crystal & space group & system & functional & remark & computed band gap E$_{g}$ [eV] & expt. \\
\hline
CdUBa$_{2}$O$_{6}$ & Fm$\bar{3}$m & - & hybrid DFT (HSE06) & - & 3.8 & - \\
mercury selenide & R3m & - & N12 & - & 0.0 & HgSe (F-43m): band gap 0.0 eV (zero-gap material) \\
Ga$_{2}$BiScO$_{6}$ & P$\bar{3}$ & on the lattice of YScGa2O6 & hybrid DFT (HSE06) & - & 3.8 & - \\
MoRe$_{4}$Ta$_{2}$ & C2/m & - & hybrid DFT (HSE06) & - & 0.0 & - \\
C$_{4}$H$_{9}$PO$_{4}$S & Pc & +2% uniaxial strain along [001] & rVV10 & - & 3.8 & - \\
PtSc$_{6}$Te$_{2}$ & P$\bar{6}$2m & - & DFT (r2SCAN) & - & 0.0 & - \\
Hg$_{4}$SSe$_{2}$Te & R3m & - & hybrid DFT (HSE06) & - & 0.0 & - \\
Sn$_{3}$Ge$_{2}$SiN$_{8}$ & R3m & - & DSH & - & 2.3 & - \\
Cr$_{2}$MoNbN$_{2}$ & P4mm & -1.5% biaxial strain in the (001) plane & DFT (r2SCAN) & - & 0.0 & - \\
GaScHf$_{4}$N$_{2}$ & P$\bar{6}$m2 & -1% uniaxial strain along [1-100] & DFT-PBEsol & - & 0.0 & - \\
cadmium oxide & Pm$\bar{3}$m & at 6 GPa & DFT-PBEsol & - & 0.0 & CdO (phase not stated) at ambient pressure: optical gap 2.1 eV (table mostly from optical gaps) \\
C10H12N2O8S2 & P-1 & - & HSE06+D3(BJ) & - & 5.1 & - \\
TiCu2 & Cmcm & - & hybrid DFT (HSE06) & - & 0.0 & - \\
SrZrSbAsO8 & Cm & - & hybrid DFT (HSE06) & - & 4.8 & - \\
BiLuO$_{4}$ & P2$_{1}$/c & - & hybrid DFT (HSE06) & - & 2.4 & - \\
layered perovskite distrontium ruthenate & I4/mmm & at 10 GPa & MS2 & - & 0.0 & - \\
FeCuBr$_{2}$I$_{2}$ & P1 & +2% biaxial strain in the (010) plane, other dimensions held & SCAN0 & doubtful: the step to a band edge, which was taken from another method's bands, may not hold here & 2.9 & - \\
NiK$_{4}$O$_{4}$ & C2/m & no spin & DFT-PBEsol & - & 0.0 & - \\
fluorite-type germanium dioxide & - & - & HSE12 & - & 1.5 & GeO2 (rutile, P42/mnm): band gap 4.6 eV (single crystal, spectroscopic ellipsometry) \\
C$_{6}$H$_{14}$P$_{4}$O$_{4}$Te$_{2}$ & P$\bar{1}$ & -1.2% biaxial strain in the (001) plane & DD-r²SCANH & - & 1.5 & - \\
Cr$_{2}$Nb$_{2}$Ti$_{3}$ & C2/m & - & DFT-PBEsol & - & 0.0 & - \\
Mg2YbWO6 & R3 & on the lattice of Mg2ScWO6 & hybrid DFT (HSE06) & 4f levels left out & 5.0 & - \\
mercurous sulfate & P2/c & - & DFT (LDA) & - & 1.8 & - \\
YbNiIn2 & Cmcm & -3% uniaxial strain along [010], other dimensions held & HSE12s & - & 0.0 & - \\